Simulation summary

Compound; Symmetry; Case; Method; Remark; Calculated minimum direct band gap [eV]; expt.
CdO4Zn3; Pm, monoclinic; -; HSE06; -; 1.867; CdO4Zn3 (alloy, P63mc): band gap 2.46 eV (film, near-band-edge luminescence)
N8PbSi5; Pm, monoclinic; cell parameters taken from GeSi5N8; GFN1-xTB (tight binding); -; 2.479; -
Mg3O5Zn2; C2/m, monoclinic; (001) in-plane biaxial strain of +1.6%; PBEsol; -; 2.626; -
AlPS4 (aluminum thiophosphate); P-42c, tetragonal; (001) in-plane biaxial strain of +3%; HSE06@PBE; -; 3.811; -
Al2N3Sc; Cm, monoclinic; -; HSEsol; -; 4.763; -
Ge9Si; R3m; +2% uniaxial strain along [11-20]; HSEsol; -; 0.755; -
antifluorite potassium telluride; -; -; rSCAN; -; 2.547; -
TaVO5; Pmc21; -; r2SCANh; -; 2.887; -
Cd2SSe; P3m1; at 1.5 GPa; GW (G0W0@PBEsol); -; 1.449; -
epsilon-bismuth trioxide; Pccn, orthorhombic; (100) in-plane biaxial strain of +0.5%; PBE+D3; -; 2.276; unstrained Bi2O3 (β, tetragonal, P-421c): band gap 2.58 eV
GeSi11; Cm, monoclinic; -; PBE; -; 1.044; -
Sr4RhTaO8; C2/m; -; PBEsol; doubtful: the gap is so narrow that the bands may be crossed or inverted; 0.801; -